Compound & Symmetry & Case & experiment & Functional & Remark & Result \\
\hline
Fe4Co & Fmmm & (010) surface, 7.9 Å film & - & PBEsol & - & nearest-neighbor distance averaged over all atoms 2.391 Å; distance between the top and bottom atomic planes of the slab 5.984 Å; shortest interatomic distance 2.337 Å \\
tetragonal VTiN & No. 129 & - & - & AM05 & - & density of states N(E) averaged over approximately E_F ± 0.4 eV 0.517 states/eV per atom \\
tetragonal AgBa5 & No. 123 & - & - & PBEsol+D3(BJ) & - & density of states N(E) averaged over approximately E_F ± 0.2 eV 1.422 states/eV per atom \\
orthorhombic PtNb3Ta2 & No. 65 & - & - & r2SCAN & - & ΔE_f -0.25 eV/atom \\
rhombohedral RbBr & No. 160 & - & RbBr (Fm-3m): volume = 40.65 Å³/atom (diffraction) & r2SCAN & - & mean atomic volume 41.5 Å³ per atom \\
CaCo4In6 & I-42m & (001) surface, 9.5 Å film & - & r2SCAN & - & density of states N(E) averaged over approximately E_F ± 0.2 eV 0.565 states/eV per atom; highest spin magnetic moment among all atomic sites 1.722 μ_B \\
rhombohedral ZnCd6Te7 & No. 160 & neutral tellurium vacancy (site 7 of 7), 42-atom cell, from the pure elements & - & r2SCAN+rVV10 & doubtful: it includes the strain energy of another functional's geometry & energy of formation 3.03 eV \\
tetragonal Ni8CoFe2Mn & No. 123 & neutral nickel vacancy (site 1 of 3), 48-atom cell, from the pure elements & - & r2SCAN+rVV10 & doubtful: it includes the strain energy of another functional's geometry & energy of formation 2.14 eV \\
monoclinic CuAuF6(010) slab & No. 14 & 5.5 Å film & - & HISS & - & computed minimum direct band gap 2.426 eV \\
rhombohedral In2YKCl6 & No. 146 & neutral chlorine vacancy (site 1 of 2), 30-atom cell & - & r2SCAN & - & largest atomic shift in the host crystal 0.847 Å \\
tetragonal AgW4 & No. 87 & magnesium substituting for silver, 1 in 5 & - & rMS-RPBEl & - & density of states N(E) averaged over approximately E_F ± 0.4 eV 0.763 states/eV per atom \\
tetragonal ordered PbSe0.8Te0.2(100) slab & No. 139 & 8.7 Å film & - & HISS & - & electron affinity (EA) 3.58 eV \\
TlHgCl & - & (100)-oriented slab, about 9 Å thick (on the ordered crystal's own axes), with F for the outermost Cl & - & LDA & - & VBM depth below vacuum 5.08 eV \\
Ni6AgS8 & R-3 & neutral S vacancy (next to 1 Ag and 3 Ni), 30-atom cell, from the pure elements & - & r2SCAN & - & energy of formation 1.13 eV \\
monoclinic Al3Nb2(100) slab & No. 12 & 3.5 Å film & - & MS1 & - & work function 3.78 eV \\
cubic Al4InCuO8 & No. 216 & neutral copper antisite on the indium site, 56-atom cell & - & PBEsol & - & computed occupied-unoccupied gap 0.000 eV \\